First-principles data

At the PBE0 level, hexagonal CdTe shows a computed band gap of 2.15 eV. Measurements on CdTe (wurtzite, P63mc) find a band gap of 1.53 eV (nanostructure, micro-photoluminescence).
At the PBEsol level, B₂AlNP₂ (Imm2, #44) shows a computed band gap of 0.00 eV.
According to PBEsol, α-GeTe has a computed band gap of 0.39 eV. Experimentally, it has an optical gap of 0.5 eV.
At the HSE06 level, Cd₂STe (P4̄m2, #115) shows a computed band gap of 1.39 eV.